1. hexagonal Al3In2CuY3 in P-62m: PET-OMAD-S (machine-learned potential) (remark: without LO-TO splitting) highest zone-center phonon 294 cm⁻¹
2. monoclinic WBaAs3 in C2/m, 3 GPa: PBEsol (remark: without LO-TO splitting) highest zone-center phonon 298 cm⁻¹
3. SnTiSSe3 in P3m1: r²SCAN+D3(BJ) (remark: without LO-TO splitting) highest zone-center phonon 342 cm⁻¹
4. tetragonal CuPt5Zn2 in I4/mmm: PBEsol (remark: without LO-TO splitting) highest zone-center phonon 226 cm⁻¹
5. Ag2Ga2S3Te in P3m1, on the lattice of In2Ga2S3Te: rVV10 (remark: without LO-TO splitting) highest zone-center phonon 306 cm⁻¹
6. tetragonal Nb3W4 in I4/mmm: PBEsol (remark: without LO-TO splitting) highest zone-center phonon 264 cm⁻¹
7. B2 CoTi, ε_biax = +2% in the (110) plane: r2SCAN (remark: without LO-TO splitting) highest zone-center phonon 243 cm⁻¹
8. TlSe-type GaInTe2, ε_biax = +2% in the (110) plane: PET-MAD-S 1.6 (machine-learned potential) (remark: without LO-TO splitting) highest zone-center phonon 226 cm⁻¹
9. tetragonal RuTi5 in P4/mmm: PBEsol (remark: without LO-TO splitting) highest zone-center phonon 310 cm⁻¹
10. tetragonal Al4AsTe3 in I4/mmm: optPBE-vdW (remark: without LO-TO splitting) highest zone-center phonon 210 cm⁻¹
11. MgAg2GeSe4 in I-4, +1.6% uniaxial strain along [100]: PET-MAD-S 1.6 (machine-learned potential) (remark: without LO-TO splitting) highest zone-center phonon 285 cm⁻¹
12. 8H-ZnS, ε_biax = +0.8% in the (11-20) plane: r2SCAN (remark: without LO-TO splitting) highest zone-center phonon 338 cm⁻¹; vs experiment: unstrained ZnS (F-43m): highest zone-centre phonon 277 cm⁻¹ (Raman scattering at room temperature)
13. rhombohedral W3Ti2 in R-3m, ε_biax = +1% in the (0001) plane: HSE06 (remark: without LO-TO splitting) highest zone-center phonon 279 cm⁻¹
14. RbBiTe2 in R-3m: PBEsol (remark: without LO-TO splitting) highest zone-center phonon 129 cm⁻¹
15. monoclinic SnMnCu2SSe3 in Cm: r2SCAN (remark: without LO-TO splitting) highest zone-center phonon 306 cm⁻¹
16. cubic InMn4Nb in F-43m: HSE06 (remark: without LO-TO splitting) highest zone-center phonon 385 cm⁻¹